monoclinic W3S4Se2 (Cm), ultrathin sheet, 1 layer | GLLB-SC | calculated minimum direct band gap 2.477 eV
Janus SnSSe (P3m1), ultrathin sheet, 1 layer | DFT (LDA) | calculated minimum direct band gap 1.293 eV
PbGeBr2I2 (P2/m), sheet, 2 layers | DFT (LDA) | calculated minimum direct band gap 2.142 eV
orthorhombic YScInN3 (Imm2), (010) face, 7.1 Å film | DFT-HSE06 | calculated minimum direct band gap 2.474 eV
hexagonal BN (P-6m2), ultrathin sheet, 2 layers | rev-vdW-DF2 | calculated minimum direct band gap 4.514 eV; vs observed: BN (hexagonal (h-BN), P63/mmc): smallest direct gap 6.4 eV (film, 300 K, photocurrent spectroscopy)
trigonal Cs2NaBr3 (P-3m1), (11-20) face, 7.1 Å film | HSE06@PBE | calculated minimum direct band gap 4.754 eV
orthorhombic Sc4InN5 (Immm) | DFT-PBEsol | calculated minimum direct band gap 0.755 eV
In2GaP2As (P3m1), (11-20) surface, 6.2 Å film | DFT (LDA) | calculated minimum direct band gap 0.671 eV
wulfenite (PbMoO4), (001) face, 9.2 Å film | DFT-PBE | calculated minimum direct band gap 2.790 eV
trigonal K2Pb2Si2O7 (P-3), (10-10) face, 9.9 Å film | DFT-PBE | calculated minimum direct band gap 3.295 eV
orthorhombic SnSiO4 (Cmmm), (010) face, 6.5 Å film | HSE06@PBE | calculated minimum direct band gap 3.193 eV
GeSiO4 (Pmn21) | PBE+D3(BJ) | calculated minimum direct band gap 2.637 eV